First-principles data

fluorite-type iron disilicide, +1% biaxial strain in the (111) plane by r2SCAN → a-axis length 5.359 Å, mass density 4.837 g/cm³, avg. NN distance rNN 2.315 Å, shortest Fe–X distance (X in the first shell) 2.315 Å, maximum distance from Fe to its first-shell neighbors 2.322 Å, strain component in the direction normal to (111) -1.152 %; vs observed: unstrained FeSi2 (β, orthorhombic, Cmce): density 4.93 g/cm³ (X-ray); unstrained FeSi2 (γ, cubic CaF2 type, Fm-3m): a = 5.43 Å (metastable phase)
GaAl5N5P (space group R3) by r2SCAN → a-axis length 5.616 Å, lattice parameter c 15.72 Å, mass density 3.546 g/cm³, avg. NN distance rNN 1.941 Å
SrCrF₆ (space group R3̄m, No. 166) by r2SCAN → a-axis length 7.106 Å, lattice parameter c 6.834 Å, mass density 4.227 g/cm³, avg. NN distance rNN 1.925 Å; vs observed: a = 7.109, c = 6.863 Å
MgGaAlSe₂Te₂ (space group P1, No. 1) by r2SCAN → a-axis length 5.974 Å, lattice parameter b 6.042 Å, lattice parameter c 6.970 Å, mass density 4.348 g/cm³, avg. NN distance rNN 2.501 Å, mean Se–neighbor distance (3 nearest neighbors) 2.483 Å
Pt₃Al (space group R3̄m, No. 166) by r2SCAN → a-axis length 5.502 Å, lattice parameter c 6.733 Å, mass density 17.28 g/cm³, avg. NN distance rNN 2.750 Å, mean Al–neighbor distance (12 nearest neighbors) 2.750 Å; vs observed: Pt3Al (phase not stated): density 17.453 g/cm³ (X-ray)
CuInSiS₄ (space group I4̄, No. 82), -0.5% biaxial strain in the (001) plane by r2SCAN → a-axis length 5.568 Å, lattice parameter c 9.804 Å, mass density 3.657 g/cm³, avg. NN distance rNN 2.208 Å, shortest Cu–X distance (X in the first shell) 2.299 Å, maximum distance from Cu to its first-shell neighbors 2.299 Å
CsGaSe₂ (space group C2/c, No. 15), at 1 GPa by r2SCAN → a-axis length 7.524 Å, lattice parameter b 12.41 Å, lattice parameter c 6.152 Å, mass density 4.569 g/cm³, avg. NN distance rNN 2.735 Å, shortest Ga–X distance (X in the first shell) 2.411 Å; vs observed: CsGaSe2 (C2/c): a = 7.651, b = 12.552, c = 6.17 Å (295 K, powder X-ray diffraction, on the paper's own axes)
TaNbVN₃ (space group Cm, No. 8) by r2SCAN → a-axis length 7.502 Å, lattice parameter b 2.896 Å, lattice parameter c 5.721 Å, mass density 10.03 g/cm³, avg. NN distance rNN 2.144 Å, β angle of the conventional unit cell 102.3 deg
PoGa2S4 (space group I4/m), +3.6% biaxial strain in the (001) plane by r2SCAN → a-axis length 7.794 Å, lattice parameter c 6.118 Å, mass density 4.259 g/cm³, avg. NN distance rNN 2.367 Å, shortest S–X distance (X in the first shell) 2.298 Å, maximum distance from S to its first-shell neighbors 2.298 Å
1T-platinum(IV) selenide (space group P3̄m1, No. 164), +0.5% uniaxial strain along [11-20] by r2SCAN+D3(BJ) → a-axis length 3.731 Å, lattice parameter c 5.202 Å, mass density 9.318 g/cm³, avg. NN distance rNN 2.512 Å, shortest Pt–X distance (X in the first shell) 2.512 Å, maximum distance from Pt to its first-shell neighbors 2.516 Å; vs observed: unstrained PtSe2 (CdI2 type (C6), P-3m1): a = 3.72, c = 5.06 Å; unstrained PtSe2 (P-3m1): density 9.53 g/cm³
BaSr₂ZrAl₂O₉ (space group P3̄m1, No. 164) by r2SCAN → a-axis length 5.575 Å, lattice parameter c 6.854 Å, mass density 5.416 g/cm³, avg. NN distance rNN 2.091 Å, shortest Zr–X distance (X in the first shell) 2.074 Å, maximum distance from Zr to its first-shell neighbors 2.074 Å
Al5As2Sb3 (space group I-4m2), -1% biaxial strain in the (001) plane by r2SCAN → a-axis length 4.189 Å, lattice parameter c 30.16 Å, mass density 4.078 g/cm³, avg. NN distance rNN 2.556 Å, shortest As–X distance (X in the first shell) 2.502 Å, maximum distance from As to its first-shell neighbors 2.503 Å
TiTa2WN4 (space group P3m1) by r2SCAN → a-axis length 2.903 Å, lattice parameter c 11.36 Å, mass density 13.02 g/cm³, avg. NN distance rNN 2.173 Å
hcp Ag (space group P63/mmc), +2% biaxial strain in the (11-20) plane by r2SCAN (remark: doubtful: the k-mesh, or the interpolation on it, may be too coarse) → a-axis length 2.918 Å, lattice parameter c 4.892 Å; vs observed: unstrained Ag (P63/mmc): a = 2.93, c = 4.79 Å (diffraction)
CdI2-type stannic selenide, +0.75% uniaxial strain along [1-100] by r2SCAN+D3(BJ) → a-axis length 3.845 Å, lattice parameter c 6.212 Å, mass density 5.803 g/cm³, avg. NN distance rNN 2.711 Å, shortest Sn–X distance (X in the first shell) 2.711 Å, maximum distance from Sn to its first-shell neighbors 2.722 Å; vs observed: unstrained SnSe2 (CdI2 type (C6), P-3m1): a = 3.811 Å; unstrained SnSe2 (trigonal, P-3m1): density 6.01 g/cm³
Sr₂Sc₃InO₈ (space group Cm, No. 8), +1.5% biaxial strain in the (100) plane by HSE06 → a-axis length 10.37 Å, lattice parameter b 3.247 Å, lattice parameter c 10.79 Å, mass density 5.054 g/cm³, avg. NN distance rNN 2.164 Å, shortest O–X distance (X in the first shell) 2.047 Å